Computed values

1. TiMo₃ [Cmmm]: r2SCAN bulk modulus 225 GPa
2. magnesium monoxide [Fm3̄m], +4.5% [001]/[110] shear strain: PBEsol bulk modulus 158 GPa; vs measured: unstrained MgO (periclase, Fm-3m): bulk modulus 160 GPa (single crystal, 298 K, adiabatic)
3. ZrTi₃Ni₄Sn₄ [P4̄3m]: PET-OMAD-S (machine-learned potential) bulk modulus 128 GPa
4. Al₃PAs₂ [I4̄m2]: PET-OMat-S (machine-learned potential) bulk modulus 72 GPa
5. KO [P63/mmc]: PET-OMAD-S (machine-learned potential) bulk modulus 34 GPa
6. Ba2SrAl3Ge3H3 [R3]: PBEsol bulk modulus 51 GPa
7. hexagonal molybdenum monophosphide, 2 GPa: PBEsol bulk modulus 247 GPa; vs measured: MoP (WC-type hexagonal, P-6m2): bulk modulus 213 GPa (powder, 300 K, high-pressure synchrotron XRD)
8. AlSb [F-43m], +1.5% uniaxial strain along [110]: PBEsol bulk modulus 52 GPa; vs measured: unstrained AlSb (F-43m): bulk modulus 58.17 GPa
9. GaBP2 [R3m], +5.4% shear strain between [0001] and [1-100]: PBEsol bulk modulus 110 GPa
10. 2H-stannic sulfide [P3̄m1]: PBE+D3(BJ) bulk modulus 36 GPa; vs measured: bulk modulus 27.9 GPa
11. strontium nitride bromide [R3̄m]: PBEsol bulk modulus 50 GPa
12. germanium-I: PET-OMAD-S (machine-learned potential) bulk modulus 63 GPa; vs measured: bulk modulus 77 GPa (298 K)
13. ruarsite (RuAsS) [P21/c]: PET-OMAD-S (machine-learned potential) bulk modulus 156 GPa
14. alpha-MgH2 [P42/mnm]: PBEsol bulk modulus 52 GPa; vs measured: bulk modulus 45 GPa (TiO2 type)
15. perovskite KMgF3 [Pm-3m]: PBEsol bulk modulus 75 GPa; vs measured: bulk modulus 75.6 GPa (298 K, ultrasonic pulse superposition)
16. Si₂GeSn [Pmm2]: PBEsol bulk modulus 71 GPa
17. L12 Pd₃Pb: rev-vdW-DF2 bulk modulus 131 GPa
18. InAlP₂ [P4̄m2]: PBEsol bulk modulus 77 GPa
19. InAl₂P₂Sb [P3m1]: PET-OMAD-S (machine-learned potential) bulk modulus 64 GPa
20. Sc₄Cu₃Au [Im3̄m]: PBEsol bulk modulus 105 GPa
21. CsCl-type MgAg, 10 GPa: PET-OMAD-S (machine-learned potential) bulk modulus 114 GPa; vs measured: MgAg (beta', Pm-3m) at ambient pressure: bulk modulus 64.8 GPa (single crystal, 350 K, from single-crystal elastic constants)
22. Be₂AlRh₃ [P3̄m1]: PET-OMAD-S (machine-learned potential) bulk modulus 198 GPa
23. 2H-silver indium oxide: PBEsol bulk modulus 124 GPa
24. cubic boron monoarsenide: PBEsol bulk modulus 141 GPa; vs measured: bulk modulus 148 GPa (cubic)